Simulation summary

[r2SCAN+D3(BJ)] SrCaF4 (No. 123) (remark: doubtful: it includes the strain energy of another functional's geometry): enthalpy of formation = -4.24 eV/atom
[DFT-PBEsol] Ga4Al2N3P3 (No. 8), (100) biaxial strain, ε∥ = -4.5%, ε⊥ = 0: mean nearest-neighbor separation = 2.011 Å, shortest Ga–neighbor distance in the first coordination shell = 1.941 Å, longest Ga–X distance (X = first-shell neighbor) = 2.296 Å
[DFT-PBEsol] TaNb3P4 (No. 5), -3% biaxial strain parallel to (001) (remark: without LO-TO splitting): highest phonon wavenumber at q = 0 (without LO–TO splitting) = 462 cm^-1
[GW (G0W0@PBEsol)] SnSi5C6 (No. 146): calculated bandgap = 3.16 eV
[rigid-ion Morse (force field)] MgO (No. 166): V/N = 9.6 Å³ per atom [expt.: MgO (Fm-3m): volume = 9.34 Å³/atom (diffraction)]
[TPSS] SnSi7 (No. 156): mean density of states in a window of roughly ±0.2 eV centred on EF = 0.088 states/eV per atom
[DFT-PBE] LaAlO3 (No. 194): ΔE relative to I4/mcm = 218.0 meV/atom
[PET-OMat-S+D3(BJ) (machine-learned potential)] CdPbSSe (No. 160): V/N = 31.5 Å³ per atom
[HSE03] Ta2Se3S, 2D form: calculated bandgap = 0.00 eV
[DFT (LDA)] WC-type WN, uniaxial [1-100] strain of +1.6%, laterally clamped: mean density of states in a window of roughly ±0.2 eV centred on EF = 0.488 states/eV per atom, mean carrier speed at the Fermi energy = 7.300 10⁵ m/s, strain energy Es = 5.574 meV/atom, uniaxial stress (tension positive) = 10.97 GPa
[DFT-PBE] WRuO4 (Cmmm), -2% biaxial strain in the (010) plane: cell parameter a = 6.681 Å, cell length b = 6.964 Å, cell parameter along the c axis = 2.774 Å, ρ = 8.979 g/cc, mean nearest-neighbor separation = 1.955 Å, shortest O–neighbor distance in the first coordination shell = 1.905 Å
[DFT-HSE06] Ga5AlN6 (No. 156): calculated bandgap = 3.48 eV